Computed values

Calculations on tetragonal Hf-Mn-Ru compound HfMnRu₂ in P4/mmm with MACE-MPA-0 (machine-learned potential) yield a volume of 15 A^3/atom.

Calculations on rhombohedral SrMoF₆ (strontium molybdenum fluoride) in R3̄ with DFT-HSE06 yield a lowest q = 0 optical phonon frequency ν_opt (minus sign if imaginary) of 23.85 cm-1.

Calculations on tetragonal Ti-Ru-Al compound Ti₂Ru₃Al in P4/mmm (+1.2% biaxial strain in the (001) plane) with DFT-PBEsol (remark: without LO-TO splitting) yield a maximum zone-center phonon frequency (no LO-TO splitting) of 372 cm-1.

Calculations on cubic TiRhP (titanium rhodium phosphide) in F4̄3m with DFT (LDA) yield a Voigt–Reuss–Hill shear modulus of 65.23 GPa, an E_Hill of 176.5 GPa, an elastic modulus C11 of 254.3 GPa, an elastic modulus C12 of 171.9 GPa and an elastic modulus C44 of 88.76 GPa.

Calculations on Ti2S in P63/mmc with DFT-r2SCAN yield a volume of 16 A^3/atom. In the lab, Ti2S (Pnnm) shows a volume of 14.72 Å³/atom (diffraction).

With DFT-PBEsol, we obtain for orthorhombic ordered MoSb₀.₅P₀.₅ in Pmn2₁ a bulk elastic modulus of 181 GPa.

Calculations on orthorhombic La-In-Ga-Al compound La₂InGa₃Al₄ in Amm2 (+1.6% uniaxial strain along [001]) with DFT-HSE06 yield a density of states N(E) averaged over approximately EF ± 0.2 eV of 0.433 states/eV per atom, an elastic strain energy of 1.204 meV atom⁻¹ and an axial stress under uniaxial loading (tensile positive) of 1.064 GPa.

Calculations on Sn5C3 in R3m with DFT-r2SCAN yield a volume of 21 A^3/atom.

With DFT-r2SCAN, we obtain for monoclinic SrCaCd₄Se₆ (strontium calcium cadmium selenide) in C2 a relative permittivity εr (electronic contribution, averaged over directions) of 7.733 and a n∞ (orientational average) of 2.781.

Calculations on orthorhombic In-Rh-Ga compound In₃RhGa₂ in Immm with DFT-PBEsol yield a density of states N(E) averaged over approximately EF ± 0.2 eV of 0.425 states/eV per atom.

Calculations on orthorhombic Fe-Ni compound FeNi₄ in Immm (+1.5% biaxial strain in the (100) plane) with PET-OMat-S (machine-learned potential) (remark: without LO-TO splitting) yield a maximum zone-center phonon frequency (no LO-TO splitting) of 256 cm-1.

Calculations on tetragonal Hf-Ga-Al compound HfGa₂Al in I4/mmm with DFT (LDA) yield a formation enthalpy of -0.4 eV/atom.

Calculations on YZn2Si in Amm2 (on the lattice of YZn2Ga) with DFT (LDA) yield a density of states N(E) averaged over approximately EF ± 0.2 eV of 0.319 states/eV per atom.

With DFT-r2SCAN, we obtain for rhombohedral Zr-V-W compound Zr₂VW in R3̄m a volume of 19 A^3/atom.

Calculations on rhombohedral SrLa₂SnO₆ (strontium lanthanum tin oxide) in R3 (at 4 GPa) with PET-MAD-S 1.6 (machine-learned potential) yield a volume of 15 A^3/atom.

Calculations on rhombohedral HgGa₄P₄Te in R3m (-1.2% biaxial strain in the (0001) plane) with DFT-HSE06 yield a volume of 22 A^3/atom.

With r²SCAN+D3(BJ)-ATM, we obtain for monoclinic LiScSTe in Cc a relative permittivity εr (electronic contribution, averaged over directions) of 5.099 and a n∞ (orientational average) of 2.258.

With MS1, we obtain for rhombohedral Mo-Al compound MoAl₅ in R3̄c a computed VBM–CBM gap of 0.0 eV.

With DFT (LDA), we obtain for cubic Mg-Sc-Ir-Pt compound MgScIrPt in F4̄3m a mean magnitude of the group velocity on the Fermi surface of 4.475 10⁵ m/s.

Calculations on cubic Li₃As (lithium arsenide) in Fm3̄m with PBEsol0 yield a volume of 14 A^3/atom. In experiments on Li3As (P63/mmc), the volume is 16.27 Å³/atom (diffraction).

With DFT-r2SCAN, we obtain for hexagonal V-Cr-Ir-Mn compound VCrIr₃Mn₃ in P6̄m2 (-1% uniaxial strain along [11-20]) a lowest q = 0 optical phonon frequency ν_opt (minus sign if imaginary) of -67.26 cm-1.

Calculations on wurtzite BP in P6₃mc (+2.25% biaxial strain in the (11-20) plane, other dimensions held) with DFT-r2SCAN (remark: without LO-TO splitting) yield a maximum zone-center phonon frequency (no LO-TO splitting) of 794 cm-1. In experiments on unstrained BP (zinc blende, F-43m), the highest zone-centre phonon is 794 cm⁻¹ (300 K, Raman scattering).

With r²SCAN+D3(BJ), we obtain for rhombohedral CaMg₂WO₆ (calcium magnesium tungsten oxide) in R3 a relative permittivity εr (electronic contribution, averaged over directions) of 3.834, a n∞ (orientational average) of 1.958 and a ne − no of -0.037.

With DFT-HSE06, we obtain for SrHfO3 in Imma (on the lattice of SrPtO3) a computed VBM–CBM gap of 5.7 eV. As measured, unstrained SrHfO3 (cubic perovskite, Pm-3m) has a band gap of 6.1 eV.

With DFT-r2SCAN, we obtain for tetragonal AuCu₂VSe₄ (gold copper vanadium selenide) in P4̄2m a mh* (harmonic average over directions) of 0.512 m_0.

Calculations on tetragonal Cs₂SI₄ in I4/mmm with r²SCAN+D4 yield a volume of 51 A^3/atom.

With HSE06+D3, we obtain for hexagonal Ar in P6₃/mmc (at 3 GPa) a computed VBM–CBM gap of 10.7 eV. When Ar (Fm-3m) at ambient pressure is measured, the optical gap is 12.06 eV (n=1 exciton in vacuum-ultraviolet absorption).

With DFT-r2SCAN, we obtain for rhombohedral ordered HgSe₀.₇₅Te₀.₂₅ in R3m a crystallographic density Dx of 7.813 g/cc, an avg. NN distance rNN of 2.693 Å, a cell length a of 4.443 Å, a cell parameter along the c axis of 43.52 Å and a ⟨dNN⟩ (Hg site, 4-fold coordination) of 2.722 Å.

With SevenNet-0+D3(BJ) (machine-learned potential), we obtain for rhombohedral HgIn₄As₄S in R3m a formation enthalpy of -0.2 eV/atom.

Calculations on cubic TaRuP (tantalum ruthenium phosphide) in F4̄3m with PET-OMat-S (machine-learned potential) yield a volume of 17 A^3/atom.

Calculations on Ta3ZrW2 in P4/mmm (+2% uniaxial strain along [001]) with PET-OMAD-S (machine-learned potential) yield a volume of 18 A^3/atom.

With MACE-MPA-0 (machine-learned potential), we obtain for monoclinic LaYTl₂S₄ (lanthanum yttrium thallium sulfide) in P2/m a lowest q = 0 optical phonon frequency ν_opt (minus sign if imaginary) of 10.05 cm-1.